At the DFT (r2SCAN) level, copper selenophosphate in P-43m ((001)-plane biaxial strain: +1%, cell clamped out of plane) (remark: without LO-TO splitting) shows a highest zone-center phonon frequency of 310 cm⁻¹.
According to hybrid DFT (HSE06), PbMgC$_2$O$_6$ in R-3 (lattice fixed to that of BaMgC$_2$O$_6$) (remark: without LO-TO splitting) has a highest zone-center phonon frequency of 1451 cm⁻¹.
According to DFT (PBEsol), Sr$_2$Fe$_2$OSe$_2$F$_2$ in I4/mmm (under 12 GPa) (remark: without LO-TO splitting) has a highest zone-center phonon frequency of 532 cm⁻¹.
At the DFT (PBEsol) level, Cd$_3$S$_2$Se in P6$_3$mc (remark: without LO-TO splitting) shows a highest zone-center phonon frequency of 290 cm⁻¹.
According to DFT (r2SCAN), Y$_6$BiO$_{12}$ in R-3 (ε_[0001] = -0.8%, uniaxial) (remark: without LO-TO splitting) has a highest zone-center phonon frequency of 636 cm⁻¹.
At the r²SCAN+D3(BJ) level, VPtSSe$_3$ in Pm (remark: without LO-TO splitting) shows a highest zone-center phonon frequency of 432 cm⁻¹.
At the optPBE-vdW level, Cu2InGa in P4/mmm (remark: without LO-TO splitting) shows a highest zone-center phonon frequency of 151 cm⁻¹.
According to DFT (r2SCAN), Mo3WSe12 in P-1 (remark: without LO-TO splitting) has a highest zone-center phonon frequency of 282 cm⁻¹.
According to SevenNet-l3i5 (machine-learned potential), Ta$_2$W$_2$Mo in I4mm (ε_[100] = +1%, uniaxial) (remark: without LO-TO splitting) has a highest zone-center phonon frequency of 203 cm⁻¹.
According to DFT (r2SCAN), ZnScS$_2$ in R-3m (remark: without LO-TO splitting) has a highest zone-center phonon frequency of 309 cm⁻¹.
According to HSE06+D3(BJ), CdI2-type SiS2 in P-3m1 (+0.75% uniaxial strain along [11-20]) (remark: without LO-TO splitting) has a highest zone-center phonon frequency of 597 cm⁻¹. When unstrained SiS2 (bulk chain structure of edge-sharing tetrahedra, Ibam) is measured, the highest zone-centre phonon is 630 cm⁻¹ (Raman).
According to DFT (r2SCAN), TiNbNi$_2$Zn$_2$ in P-3m1 (remark: without LO-TO splitting) has a highest zone-center phonon frequency of 320 cm⁻¹.
At the r²SCAN+rVV10 level, HfMoS$_3$Te in P3m1 (remark: without LO-TO splitting) shows a highest zone-center phonon frequency of 390 cm⁻¹.
At the PET-OMAD-S (machine-learned potential) level, TaNb$_2$Mo$_2$Rh in I4mm (under 16 GPa) (remark: without LO-TO splitting) shows a highest zone-center phonon frequency of 278 cm⁻¹.
At the PET-OMAD-S (machine-learned potential) level, Sn$_5$S$_3$Se$_2$ in C2/m (remark: without LO-TO splitting) shows a highest zone-center phonon frequency of 188 cm⁻¹.
According to DFT (PBEsol), SrAu2Zn in R-3m (remark: without LO-TO splitting) has a highest zone-center phonon frequency of 173 cm⁻¹.